Benchmark for CsCu2F5 (P21/c)

Volume
- calculated, r2SCAN+U: 15.38 Å³/atom
- calculated, r2SCAN: 15.39 Å³/atom
- measured: 15.53 Å³/atom (293 K, diffraction)